[GGA-PBEsol] Ba2MnS3 in Pnma, cell parameters taken from Ba2ZnS3: hole effective mass m_h* harmonically averaged over directions = 0.761 m0, largest single-site spin moment (m_max) = 3.792 μB [observed: unstrained Ba2MnS3 (orthorhombic Pnma): ordered moment 3.38 μB (single crystal, for Mn, 4 K, single-crystal neutron diffraction)]